lithium vanadium sulfide LiVS3 in Cm, #8 by r2SCAN => average distance from the S site to its first coordination shell 2.238 angstrom
lead oxide PbO in I4/m, #87 by optB86b-vdW => calculated smallest direct gap 1.564 eV; vs lab value: PbO (P4/nmm): smallest direct gap 2.84 eV (300 K, optical absorption)
TiSb2O6F2 in P-3, #147 by LDA (remark: doubtful) => directionally averaged hole effective mass (harmonic mean) 3.550 m0
TaNb5AsP5 in Imm2 by MACE-MPA-0 (machine-learned potential) => V/N 16 Å³/atom